Simulation summary

compound & space group & case & method & remark & result & expt. \\
\hline
Na4LiI5 & R-3m & neutral I vacancy (site 3 of 3), 30-atom cell & HSE & - & calculated largest spacing between adjacent energy levels near the Fermi level 3.176 eV; calculated ε(lowest unoccupied) − ε(highest occupied) 0.410 eV; net μ_spin per cell 1 μB; maximum local spin moment 0.047 μB & - \\
MgHg2SeTe2 & #8 & - & PET-MAD-S 1.6 (machine-learned potential) & - & Voigt–Reuss–Hill shear modulus 12.32 GPa; Hill-averaged Young's modulus 33.58 GPa; Hill-averaged Poisson ratio 0.363; isotropic aggregate VP 2.987 km s⁻¹; vt (polycrystal) 1.386 km s⁻¹; Debye characteristic temperature from elastic data 145.2 K & - \\
NaNiO6I & #149 & - & HSE & - & calculated largest spacing between adjacent energy levels near the Fermi level 3.291 eV; calculated ε(lowest unoccupied) − ε(highest occupied) 3.291 eV & - \\
(0001) intermetallic Hf3ZrIn3 surface & #176 & 5.0 Å slab & HSE & - & calculated E_gap 0.00 eV & - \\
CuAg3Zn2Si2S8 & #1 & - & PET-OMat-S+D3(BJ) (machine-learned potential) & - & compression modulus 72 GPa & - \\
MgCdSSe & #6 & Br atom occupying a S lattice site (Br_S) (next to 3 Cd and 1 Mg), 1 in every 8 substituted & DFT-LDA & - & calculated largest spacing between adjacent energy levels near the Fermi level 1.162 eV; calculated ε(lowest unoccupied) − ε(highest occupied) 0.000 eV & - \\
dirubidium chromium tetrachloride (Rb2CrCl4) & #139 & (1 0 0) facet, 5.0 Å slab & r²SCAN+rVV10 & - & ionization energy 4.28 eV & - \\
IrNi5Zn4 & P4/mmm & (110) surface, 7.4 Å film & r²SCAN & - & mean distance to the closest neighbouring atom 2.459 Å; slab thickness d between the centres of the outermost atoms 5.821 Å; shortest interatomic distance 2.409 Å & - \\
Mg2TaN3 & C2/c & - & SevenNet-0 (machine-learned potential) & - & lowest optical-branch frequency at the BZ center (negative for an imaginary mode) 98.75 cm-1 & - \\
(1 0 0) PbFCl-type BaFI surface & - & 11.5 Å slab & r²SCAN & - & ionization energy 5.36 eV & - \\
magnesium manganese tin oxide MgMn2SnO6 & #146 & - & HSE & - & calculated ε(lowest unoccupied) − ε(highest occupied) 1.286 eV; maximum local spin moment 4.235 μB & - \\
(11-20) CaHSBr surface & #186 & 4.3 Å slab & HSE & - & calculated minimum direct band gap 5.417 eV & - \\
TaGeSb & - & thin (100)-oriented layer, thickness: approx. 7 Å, indexing: ordered cell, substitution: Nb for outermost Ta & GGA-PBEsol & - & mean distance to the closest neighbouring atom 2.701 Å; geometric thickness (center to center of the outermost atoms) 5.584 Å; nearest-neighbour separation between a substitutional atom and the host film 2.605 Å & - \\
Cu4O3 & I41/amd & - & BLYP & - & electronic DOS in a window of about ±0.4 eV centered on the Fermi energy 0.415 states/eV per atom; spin polarization around the Fermi energy 7.71 %; maximum local spin moment 0.298 μB & ordered moment 0.46 μB (for Cu, on Cu²⁺, the only magnetic site, by neutron diffraction, on a natural single crystal) \\
intermetallic Hf5Zn3 & #123 & - & GGA-PBEsol & - & compression modulus 121 GPa & - \\
silicon(IV) oxide (SiO2) & #12 & N atom occupying an O lattice site (N_O) (site 2 of 8), 1 in every 24 substituted & GGA-PBEsol & - & net μ_spin per cell 1 μB; maximum local spin moment 0.564 μB & - \\
CdCN2 & R-3m & Ir substituting for Cd, 1 in 8 & PBEsol+SOC & doubtful & net μ_spin per cell 0.191 μB; maximum local spin moment 0.047 μB & - \\
Ca3Mg4 & P63/m & (0001) surface, 5.4 Å film & DFT-LDA & doubtful: it includes the strain energy of another functional's geometry & surface energy 0.73 J/m2 & - \\
Rb2AsP2 & Fmmm & Se substituting for As, 1 in 6 & GGA-PBEsol & doubtful & net μ_spin per cell 0.291 μB; maximum local spin moment 0.028 μB & - \\
nickel monogermanide (NiGe) & #191 & (10-10) facet, 10.0 Å slab & DFT-LDA & doubtful: it includes the strain energy of another functional's geometry & surface energy 1.69 J/m2 & - \\
1T'-WTe2 & P21/m & sheet, 4 layers & HSE06+D3(BJ) & - & calculated E_gap 0.00 eV & WTe2 (1T' monolayer, Pmn21): band gap 0.06 eV (monolayer, film, doped, ARPES) \\
calcium lead titanium oxide CaPbTi2O6 & #38 & neutral Ti vacancy (V_Ti), cell size N_atoms = 30 & HISS & - & calculated largest spacing between adjacent energy levels near the Fermi level 2.193 eV; calculated ε(lowest unoccupied) − ε(highest occupied) 2.193 eV & - \\
silver tin selenide Ag2SnSe3 & #36 & - & HLE16 & - & average electron effective mass 0.18 mₑ & - \\
La2CoCuC & P4/mmm & Ag substituting for Cu, 1 in 6 & PET-MAD-S 1.6 (machine-learned potential) & - & substitution energy E_sub -0.42 eV & - \\
WMoSeTe3 & P-6m2 & - & r²SCAN+rVV10 & - & calculated largest spacing between adjacent energy levels near the Fermi level 0.417 eV; calculated ε(lowest unoccupied) − ε(highest occupied) 0.417 eV & - \\
intermetallic CaNi4Au8 & #12 & neutral Ca-on-Ni antisite (Ca_Ni), 26-atom supercell, referenced to the pure elements & BEEF-vdW & doubtful: it includes the strain energy of another functional's geometry & energy of formation 0.49 eV & - \\
(1 1 0) intermetallic Zr5Ti4Ir4 surface & #87 & 22.4 Å slab & r²SCAN+SOC & doubtful: it includes the strain energy of another functional's geometry & surface energy 2.21 J/m2 & - \\
(1 0 0) Rb2HgGeSe4 surface & #82 & 3.9 Å slab & HSE & - & electron affinity 3.44 eV & - \\
intermetallic Mg5Rh6Cu & #12 & Au atom occupying a Rh lattice site (Au_Rh) (next to 2 Cu, 6 Mg and 6 Rh), 1 in every 12 substituted & HSE & doubtful: it includes the strain energy of another functional's geometry & substitution energy E_sub -0.64 eV & - \\
Zr4SnC2Se & #187 & - & r²SCAN & - & E_f -1.16 eV per atom & - \\
L21 TiCo2Al & - & Rh atom occupying a Co lattice site (Rh_Co), 1 in every 16 substituted & r²SCAN+rVV10 & - & substitution energy E_sub -0.93 eV & - \\
BaCu2GeSe4 & P3121 & Pb substituting for Cu, 1 in 6 & DFT-LDA & doubtful: it includes the strain energy of another functional's geometry & substitution energy E_sub 0.72 eV & - \\